Within GFN1-xTB (tight binding), SnGe [P63mc] is found to have a lowest optical phonon at the zone centre (negative if imaginary) of 27.32 cm⁻¹.

ZnGeO2 [P4mm] was studied in rev-vdW-DF2, where its lowest optical phonon at the zone centre (negative if imaginary) equals 56.61 cm⁻¹.

HgZnTe2 [P-4m2] was studied in DFT (PBEsol), where its lowest optical phonon at the zone centre (negative if imaginary) equals 26.54 cm⁻¹.

SnSi3 [P-4m2] was studied in PET-OMAD-S (machine-learned potential), where its lowest optical phonon at the zone centre (negative if imaginary) equals 85.39 cm⁻¹.

Within PET-OMat-S (machine-learned potential), NbNi2In [P4/mmm] is found to have a lowest optical phonon at the zone centre (negative if imaginary) of 94.37 cm⁻¹.

A 2D sheet of zirconium(IV) selenide (+6% uniaxial strain in its plane, at right angles to a shortest lattice vector, other dimensions held) was studied in DFT (PBEsol), where its lowest optical phonon at the zone centre (negative if imaginary) equals 94.81 cm⁻¹.

Within PET-OMat-S (machine-learned potential), A-type yttrium sesquioxide is found to have a lowest optical phonon at the zone centre (negative if imaginary) of 132.0 cm⁻¹.

Within DFT (r2SCAN), Ba2ScTaO6 [P4/mmm] is found to have a lowest optical phonon at the zone centre (negative if imaginary) of -98.31 cm⁻¹.

L10 PtPd [P4/mmm] was studied in revTPSS, where its lowest optical phonon at the zone centre (negative if imaginary) equals 156.5 cm⁻¹.

HfZrTi2N4 [Pmmm] (+0.8% biaxial strain in the (010) plane) was studied in DFT (PBEsol), where its lowest optical phonon at the zone centre (negative if imaginary) equals 100.1 cm⁻¹.

zinc-blende ZnS (+2.25% shear strain between [001] and [110]) was studied in DFT (PBEsol), where its lowest optical phonon at the zone centre (negative if imaginary) equals 277.7 cm⁻¹, its mean electronic relative permittivity equals 6.068 and its long-wavelength refractive index (mean over directions) equals 2.463. In experiments on unstrained ZnS (F-43m), the electronic permittivity is 5.13. In experiments on unstrained ZnS (zincblende, F-43m), the refractive index is 2.36 (single crystal, n0).

Within SevenNet-l3i5 (machine-learned potential), Hf2GeSiO8 [Cmm2] is found to have a lowest optical phonon at the zone centre (negative if imaginary) of 108.7 cm⁻¹.

Mg2Zn3S4Se [R3m] was studied in PET-OMat-S (machine-learned potential), where its lowest optical phonon at the zone centre (negative if imaginary) equals 38.49 cm⁻¹.

Y2ScBN4 [Pmm2] was studied in PET-OMat-S (machine-learned potential), where its lowest optical phonon at the zone centre (negative if imaginary) equals -578.6 cm⁻¹.

WMoSe4 [P-6m2] was studied in PET-OMat-S+D3(BJ) (machine-learned potential), where its lowest optical phonon at the zone centre (negative if imaginary) equals 23.82 cm⁻¹.

Within Tersoff (force field), SiGe [P21/m] (+2% biaxial strain in the (001) plane) is found to have a lowest optical phonon at the zone centre (negative if imaginary) of 124.0 cm⁻¹.

Pb3ZnSe4 [R-3m] was studied in GFN1-xTB (tight binding), where its lowest optical phonon at the zone centre (negative if imaginary) equals -32.81 cm⁻¹.

Zn2SSe [P-4m2] was studied in DFT (LDA), where its lowest optical phonon at the zone centre (negative if imaginary) equals 80.97 cm⁻¹.

A sheet of HfSSe was studied in PET-OMat-S (machine-learned potential), where its lowest optical phonon at the zone centre (negative if imaginary) equals 90.53 cm⁻¹.

stannite-type copper zinc tin selenide (at 8 GPa) was studied in DFT (PBEsol), where its lowest optical phonon at the zone centre (negative if imaginary) equals 33.05 cm⁻¹.

GaAlAsSb [P3m1] was studied in DFT (LDA), where its lowest optical phonon at the zone centre (negative if imaginary) equals 48.59 cm⁻¹.

AlIn2GaO6 [R3] was studied in MACE-MPA-0 (machine-learned potential), where its lowest optical phonon at the zone centre (negative if imaginary) equals 134.2 cm⁻¹.

Within DFT (PBEsol), Hg2SSe [P3m1] (-1% uniaxial strain along [0001]) is found to have a lowest optical phonon at the zone centre (negative if imaginary) of 20.33 cm⁻¹.

Within DFT (PBEsol), Ti12Cd2TlSn [P-6m2] is found to have a lowest optical phonon at the zone centre (negative if imaginary) of 70.77 cm⁻¹.

Within MACE-MPA-0 (machine-learned potential), BaAu2Se4 [I41/a] (remark: doubtful: it relaxed to a cell whose proportions differ from the given one's by over 8%) is found to have a lowest optical phonon at the zone centre (negative if imaginary) of 35.02 cm⁻¹.

CdZnO2 [P3m1] was studied in BLYP, where its lowest optical phonon at the zone centre (negative if imaginary) equals 60.22 cm⁻¹.

Within MEAM (force field), MnFeNi6 [P4/mmm] is found to have a lowest optical phonon at the zone centre (negative if imaginary) of 78.09 cm⁻¹.

WMo [Cmme] (at 6 GPa) was studied in PET-OMat-S (machine-learned potential), where its lowest optical phonon at the zone centre (negative if imaginary) equals 103.5 cm⁻¹.

Within PET-OMAD-S (machine-learned potential), La2PtCdGe2 [P-6m2] is found to have a lowest optical phonon at the zone centre (negative if imaginary) of -39.55 cm⁻¹.

Within SevenNet-0 (machine-learned potential), a 2D sheet of niobium(IV) selenide is found to have a lowest optical phonon at the zone centre (negative if imaginary) of 103.0 cm⁻¹.

Within SevenNet-l3i5 (machine-learned potential), CdSb2TiS6 [R3] is found to have a lowest optical phonon at the zone centre (negative if imaginary) of 37.23 cm⁻¹.

ScY6Li [P-6m2] was studied in PET-MAD-S 1.6 (machine-learned potential), where its lowest optical phonon at the zone centre (negative if imaginary) equals 16.00 cm⁻¹.